According to r²SCAN, SrLaAlO4 (I4mm, no. 107) has a phonon cutoff frequency of 743 1/cm, a highest long-wavelength LO phonon frequency ω_LO of 714 1/cm, a DOS-weighted average phonon frequency ω_av of 333 1/cm, a Debye temperature θ_D from the average phonon frequency of 638 K, a largest gap in the phonon spectrum of 0 1/cm and a ZPE of 61.9 meV per atom. At the r²SCAN level, CaZrS3 (Pnma, no. 62) shows a phonon cutoff frequency of 360 1/cm, a highest long-wavelength LO phonon frequency ω_LO of 360 1/cm, a DOS-weighted average phonon frequency ω_av of 210 1/cm, a Debye temperature θ_D from the average phonon frequency of 402 K, a largest gap in the phonon spectrum of 0 1/cm and a ZPE of 39.0 meV per atom. At the r²SCAN level, SrAgScSe3 (P21/m, no. 11) shows a phonon cutoff frequency of 272 1/cm, a highest long-wavelength LO phonon frequency ω_LO of 270 1/cm, a DOS-weighted average phonon frequency ω_av of 130 1/cm, a Debye temperature θ_D from the average phonon frequency of 249 K, a largest gap in the phonon spectrum of 0 1/cm and a ZPE of 24.1 meV per atom. According to r²SCAN, CaAl2SiN4 (Pmn21, no. 31) has a phonon cutoff frequency of 971 1/cm, a highest long-wavelength LO phonon frequency ω_LO of 971 1/cm, a DOS-weighted average phonon frequency ω_av of 499 1/cm, a Debye temperature θ_D from the average phonon frequency of 957 K, a largest gap in the phonon spectrum of 0 1/cm and a ZPE of 92.8 meV per atom. According to r2SCAN+rVV10, CsLuCdTe3 (Cmcm, no. 63) has a phonon cutoff frequency of 178 1/cm, a highest long-wavelength LO phonon frequency ω_LO of 178 1/cm, a DOS-weighted average phonon frequency ω_av of 89 1/cm, a Debye temperature θ_D from the average phonon frequency of 171 K, a largest gap in the phonon spectrum of 0 1/cm and a ZPE of 16.6 meV per atom. According to r²SCAN, Ru2ZrSn (Fm-3m, no. 225) (remark: may be too low, without LO-TO splitting) has a phonon cutoff frequency of 279 1/cm. According to r²SCAN, Ba3ZnRu2O9 (P-3m1, no. 164) has a phonon cutoff frequency of 732 1/cm, a DOS-weighted average phonon frequency ω_av of 298 1/cm, a Debye temperature θ_D from the average phonon frequency of 571 K, a largest gap in the phonon spectrum of 51 1/cm, a ZPE of 55.3 meV per atom and a specific heat at constant volume at 298 K of 0.373 kJ/(kg K). In experiments on Ba3ZnRu2O9 (P63/mmc), the Debye temperature is 390 K (polycrystal, calorimetric, heat capacity). According to r2SCAN+U, Ba2LaWO6 (C2/m, no. 12) has a phonon cutoff frequency of 781 1/cm, a DOS-weighted average phonon frequency ω_av of 261 1/cm, a Debye temperature θ_D from the average phonon frequency of 501 K, a largest gap in the phonon spectrum of 63 1/cm, a ZPE of 48.6 meV per atom and a specific heat at constant volume at 298 K of 0.305 kJ/(kg K). According to r²SCAN, FrClF4 (C2/c, no. 15) has a phonon cutoff frequency of 640 1/cm, a highest long-wavelength LO phonon frequency ω_LO of 639 1/cm, a DOS-weighted average phonon frequency ω_av of 216 1/cm, a Debye temperature θ_D from the average phonon frequency of 414 K, a largest gap in the phonon spectrum of 104 1/cm and a ZPE of 40.1 meV per atom. At the r²SCAN level, Y2O2Te (Fddd, no. 70) shows a phonon cutoff frequency of 537 1/cm, a highest long-wavelength LO phonon frequency ω_LO of 537 1/cm, a DOS-weighted average phonon frequency ω_av of 243 1/cm, a Debye temperature θ_D from the average phonon frequency of 465 K, a largest gap in the phonon spectrum of 29 1/cm and a ZPE of 45.1 meV per atom. According to r²SCAN, Y5ScN6 (C2/m) has a phonon cutoff frequency of 596 1/cm, a DOS-weighted average phonon frequency ω_av of 304 1/cm, a Debye temperature θ_D from the average phonon frequency of 583 K, a largest gap in the phonon spectrum of 0 1/cm, a ZPE of 56.5 meV per atom and a specific heat at constant volume at 298 K of 0.429 kJ/(kg K). At the r²SCAN level, β-SbO2 (C2/c, no. 15) shows a phonon cutoff frequency of 809 1/cm, a DOS-weighted average phonon frequency ω_av of 365 1/cm, a Debye temperature θ_D from the average phonon frequency of 700 K, a largest gap in the phonon spectrum of 33 1/cm, a ZPE of 67.8 meV per atom and a specific heat at constant volume at 298 K of 0.369 kJ/(kg K).